Computed values

According to DFT-PBEsol, ordered Hg3P0.5As1.5 (space group No. 166) has a volume of 25.6 Å³/atom.
At the rev-vdW-DF2 level, Mo2S2SeTe (space group No. 156) (under biaxial strain of -3% in the (0001) plane) shows a strain normal to the (0001) plane of 1.423 %.
At the DFT-PBEsol level, YbMg2Sb2 (space group No. 164) (remark: without LO-TO splitting) shows a highest zone-center phonon of 243 cm-1.
At the DFT-PBE level, ordered Mg0.2Cd0.8O (space group No. 160) shows a volume of 16.1 Å³/atom.
According to SCAN, a sheet of Sn3GeSSe7 (under an in-plane biaxial strain of +1%) has a computed band gap of 0.76 eV.
According to DFT-PBE, a sheet of AlOCl (remark: doubtful: it includes the strain energy of another functional's geometry) has a formation energy of -2.37 eV/atom.
According to DFT-PBEsol, Co3Cu2 (space group No. 164) has a density of states within about 0.2 eV of the Fermi level of 0.696 states/eV per atom, a spin polarisation near the Fermi level of -50.26 % and a largest spin moment on one atom of 1.564 μB.
According to DFT-PBE, NiAs-type MoN has a density of states within about 0.2 eV of the Fermi level of 0.466 states/eV per atom and a mean Fermi velocity of 6.964 10⁵ m/s.
According to DFT (LDA), GeSiCSn (space group Pmn21) (+1% uniaxial strain along [001]) has a volume of 17.6 Å³/atom.
At the DFT (LDA) level, MnSe (space group No. 26) shows a volume of 21.5 Å³/atom. In experiments on MnSe (P63mc), the volume is 24.70 Å³/atom (diffraction).
According to PET-MAD-S 1.6 (machine-learned potential), Hf2VCN2 (space group No. 71) (under biaxial strain of +1.2% in the (001) plane) has a volume of 11.2 Å³/atom.
At the PET-OMAD-S (machine-learned potential) level, ordered Sc0.5In0.5N (space group No. 141) shows a bulk modulus of 179 GPa.
According to WC, Mn3CoB4 (space group No. 6) has a magnetic moment of 0.73 μB/atom.
At the PET-OMat-S (machine-learned potential) level, Ag3Se2 (space group P-421m) shows a bulk modulus of 53 GPa.
At the RPBE+D3 level, Li3PS4 (space group I-42m) (+2% uniaxial strain along [110]) shows an energy relative to the unstrained cell of 0.446 meV/atom and a uniaxial stress, positive in tension of 0.395 GPa.
According to MACE-MPA-0 (machine-learned potential), Ge2HfSnO6 (space group I4/m) (remark: without LO-TO splitting) has a highest zone-center phonon of 781 cm-1.